SnGe3Te4 (space group Pmmm), under 2 GPa / r²SCAN / theoretical band gap 0.00 eV
TiMo3Se2Te6 (space group P3m1), -1.5% biaxial strain in the (0001) plane, other dimensions held / rev-vdW-DF2 / theoretical band gap 0.00 eV
CuSiF6 (space group R-3) / r²SCAN / theoretical band gap 0.00 eV
Ba3Al2Se6 (space group I4/mmm) / r²SCAN+D3(BJ) / theoretical band gap 0.00 eV
AlBNAs (space group P3m1) / HSE06 / theoretical band gap 0.00 eV
2H-WSSe (space group P63mc) / LDA / theoretical band gap 0.85 eV; vs measured: WSSe (P3m1): optical gap = 1.84 eV (film, 1 layer, photoluminescence band centre)
Hf2MgN (space group R3m) / HSE06 / theoretical band gap 0.00 eV
lacunar spinel GaNb4S8, under 8 GPa / PBEsol+DMFT / theoretical band gap 0.00 eV; vs measured: GaNb4S8 (cubic lacunar spinel, F-43m) at ambient pressure: band gap = 0.13 eV (single crystal, 300 K, infrared reflectivity)
Sn3Si5C8 (space group P3m1), under 1.5 GPa / LDA / theoretical band gap 0.00 eV
PtPdSe2O6 (space group P-1), -3% uniaxial deformation along [001] / B1WC / theoretical band gap 2.28 eV
Cu4CaSrO4 (space group I-4m2) / mBJ / theoretical band gap 1.99 eV
AgLi8 (space group I4/mmm) / HSE12s / theoretical band gap 0.00 eV
CoPtGeSi (space group P4mm), lattice fixed to that of PtTiGeSi / r²SCAN / theoretical band gap 0.00 eV
PdFeLa2Ge4 (space group Amm2), spin-restricted / SOGGA / theoretical band gap 0.00 eV
CdZnTlBO3Cl2 (space group R3), under 0.5 GPa / GLLB-SC / theoretical band gap 5.82 eV
In2MgSiTeSe3 (space group Cm) / AK13 / theoretical band gap 0.50 eV
Hf2Zr2S7Se (space group Cm), under 8 GPa / PBEsol / theoretical band gap 0.00 eV
VTiN2 (space group C2/m) / r²SCAN / theoretical band gap 0.00 eV
Mg2Cd2Zn3S7 (space group Cm) / evGW@r²SCAN / theoretical band gap 3.81 eV
ZnLaSb (space group P6_3/mmc) / sX-LDA / theoretical band gap 0.00 eV
bcc Ar / HSE06+D3 / theoretical band gap 10.18 eV; vs measured: Ar (solid): band gap = 14.2 eV (between occupied and unoccupied single-particle bands)
CuCo5Ni2 (space group Cmmm), lattice fixed to that of Pt2Co5Cu / PBEsol+DMFT / theoretical band gap 0.00 eV
In2Co (space group Fm-3m), lattice fixed to that of PdIn2 / OFR2 / theoretical band gap 0.00 eV
Ir2AgRu4 (space group Imm2), at 4 GPa / r²SCAN / theoretical band gap 0.00 eV
FeCaSrH6 (space group F-43m) / MGGAC / theoretical band gap 2.52 eV
Mo10B4AsP (space group I422), +2% uniaxial deformation along [100] / SCAN+rVV10 / theoretical band gap 0.00 eV
InB3N4 (space group R3m) / SCAN+rVV10 / theoretical band gap 0.18 eV
CuHfSi2 (space group P4/nmm) / HSE06 / theoretical band gap 0.00 eV
RbCl2 (space group I4/mmm), biaxially strained by -1.5% in the (110) plane / AM05 / theoretical band gap 2.39 eV
Sn2IrLiO6 (space group R3), lattice fixed to that of LiIrPb2O6 / HISS / theoretical band gap 2.32 eV
LiNbO3-type PbZnO3 / r²SCANh / theoretical band gap 1.09 eV
C16H11N3 (space group P-1), under 2 GPa / SCC-DFTB+LJ (tight binding) / theoretical band gap 2.27 eV